Simulation summary

With MS-B86bl, we obtain for CoPdNi2Si4 (Pm) (+1.5% biaxial strain in the (001) plane) a mean atomic volume of 12.7 A^3/atom. Calculations on ThSi2-type barium digermanide with MACE-MPA-0 (machine-learned potential) yield a mean atomic volume of 28.9 A^3/atom. In experiments on it, the volume is 27.93 Å³/atom (diffraction).